crystal; space group; case; functional; remark; result; experiment
L12 Ni3Pd; Pm-3m; -; HISS; -; volume 13.0 Å³/atom; -
BaSrLa₂Zn₄Si₄; C2/m; -; r²SCAN+SOC; -; volume 23.9 Å³/atom; -
Mg2PdO4; Cmmm; -; r2SCAN; -; hole mass (harmonic mean over directions) 1.913 m_e; -
Co2AgAl; P3m1; +2% uniaxial strain along [1-100]; EAM (force field); -; volume 14.1 Å³/atom; -
CaYAu₂Li₂; Cm; -; r2SCAN; -; mean distance from Y to its 12 nearest neighbours 3.216 Å; -
orthorhombic germanium monosulfide; Pnma; strained +1.5% in shear between [010] and [100]; rVV10; -; "energy relative to the unstrained cell 0.242 meV/atom; shear stress 0.243 GPa"; -
LaAgGa2Al; Imm2; -; r2SCAN; -; volume 20.7 Å³/atom; -
LiLa₂CuO₂Te₂; P4̄m2; -; r2SCAN; doubtful: two programs disagree under PBEsol; birefringence (extraordinary less ordinary index) -0.119; -
W₂Re; Cmmm; -; HSE06; -; computed band gap 0.00 eV; -
TiVNi₆; Cmmm; -; r²SCAN+rVV10; -; formation energy -0.32 eV/atom; -
BeZnTe₂; R3m; +2.4% (0001) biaxial strain; MACE-MPA-0 (machine-learned potential); -; "energy relative to the unstrained cell 10.80 meV/atom; mean in-plane stress, positive in tension 2.646 GPa"; -
Mg₄Se₇O; R3; -; r2SCAN; -; "longitudinal speed of sound in a polycrystal 4.458 km/s; transverse speed of sound in a polycrystal 2.361 km/s; elastic Debye temperature 285.1 K"; -
CaSiP2O8; C2/m; -; HSE06; -; mean distance from the Si site to its 6 nearest neighbours 1.769 Å; -
Au₂CrO₂; P3̄m1; -0.5% (0001) biaxial strain; r²SCAN+rVV10; doubtful: the k-mesh, or the interpolation on it, may be too coarse; net magnetic moment 0.54 μB/atom; -
Mg₂Cd₂HgSeTe₄; Cm; -2% (010) biaxial strain; r2SCAN; -; "energy relative to the unstrained cell 5.364 meV/atom; mean in-plane stress, positive in tension -1.284 GPa"; -
Hg₃Al₃Sb₃SO₂; Cm; -; SevenNet-l3i5 (machine-learned potential); without LO-TO splitting; highest zone-center phonon frequency 784 cm-1; -
strontium hafnate; R3̄; -; PBEsol; -; volume 14.6 Å³/atom; -
CaPb2BrCl5; Cm; -; LDA; doubtful: it includes the strain energy of another functional's geometry; formation energy -1.70 eV/atom; -
Mg2ZrCu; P4/mmm; -; EAM (force field); -; "shear modulus (Hill average) 31.59 GPa; Young's modulus (Hill average) 85.55 GPa; elastic constant C11 157.9 GPa; elastic constant C12 65.29 GPa; elastic constant C13 87.69 GPa; elastic constant C33 99.29 GPa"; -
magnesium indium sulfide; I4̄; -; r2SCAN; -; "density 3.549 g/cm³; mean distance to the nearest neighbour 2.463 Å; lattice constant a 5.654 Å; lattice constant c 11.19 Å; mean distance from S to its 3 nearest neighbours 2.470 Å"; MgIn2S4 (spinel, Fd-3m): density 4.132 g/cm³ (X-ray density)
SrYScTe4; P2/m; -; DD-RSH-CAM; -; computed smallest direct gap 1.486 eV; -
B₃GaN₄; P3m1; -; RPA@r²SCAN; -; formation energy -0.77 eV/atom; -
BeHg3S2Se2; Fmm2; +2% biaxial strain in the (001) plane; SevenNet-0+D3(BJ) (machine-learned potential); -; lowest optical phonon at the zone centre (negative if imaginary) 23.40 cm⁻¹; -
SrPdBr₆; R3̄; -; PBEsol; -; "elastic constant C33 41.31 GPa; elastic constant C44 10.45 GPa; Poisson's ratio (Hill average) 0.366; longitudinal speed of sound in a polycrystal 2.781 km/s; transverse speed of sound in a polycrystal 1.278 km/s; elastic Debye temperature 139.2 K"; -
YScIn₂N₄; P4/mmm; +2.4% (001) biaxial strain; rSCAN; -; volume 13.3 Å³/atom; -
LaZrNi₂; Amm2; -; MACE-MPA-0 (machine-learned potential); -; formation energy -0.29 eV/atom; -
Ag₂Rh₃Zn; P4/mmm; -; PBEsol; -; "elastic constant C13 164.7 GPa; elastic constant C33 210.9 GPa; elastic constant C44 89.05 GPa; largest spin moment on one atom 0.485 μB; Poisson's ratio (Hill average) 0.356; longitudinal speed of sound in a polycrystal 4.837 km/s"; -
platinum monoboride; P4/nmm; -; HSE06; -; volume 11.4 Å³/atom; PtB (P63/mmc): volume 9.91 Å³/atom (diffraction)
SnSi₁₃; R3m; -; r2SCAN; without LO-TO splitting; highest zone-center phonon frequency 508 cm-1; -
IrNiCu; P3m1; constrained to the CoNiCu lattice; r2SCAN; without LO-TO splitting; highest zone-center phonon frequency 326 cm-1; -
GeBi₂Te₄; R3̄m; under uniaxial strain of -3.6% in the [11̄00] direction; r²SCAN+rVV10; without LO-TO splitting; highest zone-center phonon frequency 157 cm-1; unstrained GeBi2Te4 (R-3m): highest zone-centre phonon 159.8 cm⁻¹ (single crystal, 4 K, Raman scattering)
Ga₄Br₃Cl; Cm; -; rVV10; -; formation energy -0.80 eV/atom; -